1. iron(III) vanadate (FeVO₄) (#65): TPSS N(E) within ~0.2 eV of EF 0.522 states/eV per atom, spin polarization near EF -71.05 %, maximum spin magnetic moment on a single atom 1.329 μB [experiment: FeVO4 (P-1): ordered moment 4.51 μB (for Fe, the largest of three sites, along the ellipse's major axis, at 2 K, by neutron diffraction)]